CdMg2O3 in #164; PBEsol; calculated smallest valence-to-conduction band gap at the same k-point: 2.165 eV
In5N2AsSb2 in #160; LDA (remark: doubtful: it includes the strain energy of another functional's geometry); heat of formation: 0.2 eV per atom
K2ZrTeO6 in Fm-3m; PBEsol; static relative permittivity: 18
ZnMg5O6 in #123; vdW-DF2; atomic volume: 10 A^3/atom
Cd5Mg2STe6 in #160, biaxially strained by +2.4% in the (0001) plane; HSE06 (remark: without LO-TO splitting); highest-frequency Γ mode without LO–TO splitting: 359 cm-1
L10 IrNb, biaxially strained by +1.6% in the (110) plane; r2SCAN; atomic volume: 16 A^3/atom [expt.: unstrained IrNb (P4/mmm): volume = 15.68 Å³/atom (diffraction)]
SnZr3H in #221; MACE-MPA-0 (machine-learned potential) (remark: without LO-TO splitting); highest-frequency Γ mode without LO–TO splitting: 1035 cm-1
CdZn2Te3 in P3m1; r2SCAN; calculated density: 5.636 g/cc; average distance from each atom to its closest neighbor: 2.680 angstrom; length of lattice vector a: 4.407 angstrom; c: 21.93 angstrom; mean Te-site bond distance (CN = 4): 2.715 angstrom
InBPSb in #25; LDA; atomic volume: 20 A^3/atom
AgBa2LiBr6 in #146; MACE-MPA-0 (machine-learned potential); heat of formation: -1.8 eV per atom
GaAl4P5 in Imm2; PET-MAD-S 1.6 (machine-learned potential); VRH shear modulus G: 47.99 GPa; aggregate Young's modulus Y (VRH): 119.9 GPa; polycrystalline Poisson's ratio ν (Hill average): 0.249; empirical Vickers hardness estimate: 7.246 GPa; polycrystalline longitudinal sound velocity: 7.300 km/s; transverse acoustic velocity vT in polycrystalline form: 4.218 km/s
PtAu in P4/mmm, 1 + 1 superlattice; HSEsol; calculated bandgap energy: 0.0 eV [expt.: Au0.5Pt0.5 (alloy): band gap = 0 eV (metallic, no gap)]
ZrGaInZnN4 in #6; PBEsol (remark: without LO-TO splitting); highest-frequency Γ mode without LO–TO splitting: 696 cm-1
BaSrTiNbO6 in F-43m, on the lattice of BaSrZrNbO6; OFR2; DOS within ~0.2 eV of EF: 0.247 states/eV per atom
2H-tungsten telluride in #194, uniaxially strained by +1.6% along [0001]; rVV10 (remark: without LO-TO splitting); highest-frequency Γ mode without LO–TO splitting: 230 cm-1
Au2Mo3 in #139; r2SCAN; heat of formation: 0.2 eV per atom